Calculated properties

Q: What does rev-vdW-DF2 give for PbSb₂Te₄ (R-3m)?
A: The volume is 33 Å³/atom.

Task: estimate the r²SCAN result for orthorhombic LaInO3 (Pnma) (no spin).
Answer: volume 14 Å³/atom
As measured, LaInO3 (Pnma) has a volume of 13.97 Å³/atom (295 K, diffraction).

Task: estimate the r2SCAN+rVV10 result for BiCuW2O8 (P-1).
Answer: volume 13 Å³/atom
When BiCuW2O8 (P1) is measured, the volume is 13.12 Å³/atom (diffraction).

Task: estimate the r²SCAN result for NaSbTe₂ (R-3m).
Answer: volume 32 Å³/atom

Q: What does optB86b-vdW give for TlHClF (Ima2)?
A: The volume is 21 Å³/atom.

Task: estimate the r2SCANh result for ZnGaAsS (R3m).
Answer: volume 21 Å³/atom

Task: estimate the r²SCAN result for Sr₂CuGa (Amm2).
Answer: volume 30 Å³/atom

Task: estimate the r²SCAN result for Ce₂Fe₁₂P₇ (P-6).
Answer: volume 12 Å³/atom

Q: What does r²SCAN give for In₄SbS₈ (F-43m)?
A: The volume is 24 Å³/atom.

Q: What does r2SCAN+rVV10 give for In₃Se (R-3m)?
A: The volume is 26 Å³/atom.

Task: estimate the HSE06+D3 result for BiSbS₃ (Pnma).
Answer: volume 23 Å³/atom

Q: What does r²SCAN give for AcMg₉Ag₂ (I4₁/amd)?
A: The volume is 23 Å³/atom.